{"compound": "Ni4Cu5Al3", "space_group": "P3m1", "method": "r²SCAN+rVV10", "remark": "doubtful: it includes the strain energy of another functional's geometry", "formation energy [eV/atom]": -0.27}
{"compound": "Ti₂TaIr", "space_group": "P4/mmm", "method": "PET-MAD-S 1.6 (machine-learned potential)", "formation energy [eV/atom]": -0.54}
{"compound": "BaGd₂Se₃", "space_group": "C2/m", "method": "HSE06", "formation energy [eV/atom]": -2.04}
{"compound": "InCuS₂", "space_group": "R3̄m", "method": "mBEEF", "remark": "doubtful: it includes the strain energy of another functional's geometry", "formation energy [eV/atom]": -0.47, "experiment": "InCuS2 (I-42d): formation enthalpy -0.5744 eV/atom"}
{"compound": "CsRbMgCrH₆", "space_group": "P3m1", "system": "FM state", "method": "r2SCAN", "formation energy [eV/atom]": -0.26}
{"compound": "Cs₃Cl₂Br", "space_group": "P6̄m2", "method": "PBEsol", "formation energy [eV/atom]": -1.95}
{"compound": "FeCu12In3", "space_group": "P4/mmm", "method": "MACE-MPA-0 (machine-learned potential)", "formation energy [eV/atom]": 0.07}
{"compound": "ScIr2Co", "space_group": "P4/mmm", "method": "RPA@PBEsol", "remark": "doubtful: it includes the strain energy of another functional's geometry", "formation energy [eV/atom]": -0.44}